Simulation summary

Crystal	Symmetry	Case	observed	Method	Remark	Result
Ba2 Ge1 Hf1 O6	P4/mmm	-	-	DFT-r2SCAN	-	volume 13 Å³ per atom
Hg1 Mg1 Se1 Te1	Pmn2$_{1}$	-	-	DFT-r2SCAN	-	hole mass (harmonic mean over directions) 0.431 m_e
Sc2C2N4O	C2/c	-	-	r2SCAN0	-	calculated band gap 5.1 eV
Ba1 O8 P2 Se1	C2/m	-	-	DFT-r2SCAN	doubtful	hole mass (harmonic mean over directions) 2.586 m_e
Ba6Sr5CaMg4	C2/m	+2% biaxial strain in the (010) plane, other dimensions held	-	DFT-r2SCAN	-	mean distance to the nearest neighbour 3.854 Å; shortest distance from Mg to its first shell of neighbours 3.675 Å; longest distance from Mg to its first shell of neighbours 4.334 Å
CuAl2-type iron distannide	-	under biaxial strain of -2.4% in the (001) plane, other dimensions fixed	unstrained FeSn2 (I4/mcm): ordered moment 1.7 μB (for Fe, at 5 K)	WC	-	density of states within about 0.2 eV of the Fermi level 0.507 states/eV per atom; spin polarisation near the Fermi level -33.25 %; largest spin moment on one atom 1.465 μB; energy relative to the unstrained cell 16.65 meV/atom; mean in-plane stress, positive in tension -6.564 GPa
Al2 Cr1 Mn1 Pt4	P4mm	-	-	PET-OMat-S (machine-learned potential)	-	energy of formation -0.7 eV per atom
Ni1 Zn7	Fm$\bar{3}$m	-	-	DFT-r2SCAN	-	density of states within about 0.2 eV of the Fermi level 0.236 states/eV per atom